DFT results

Q: What does PBEsol+D3(BJ) give for ZnMgO$_{2}$ [R$\bar{3}$m, No. 166] (-3% uniaxial strain along [0001])?
A: The computed minimum vertical band gap is 3.300 eV.
When ZnMgO2 (alloy, P63mc) is measured, the band gap is 4.5 eV (film).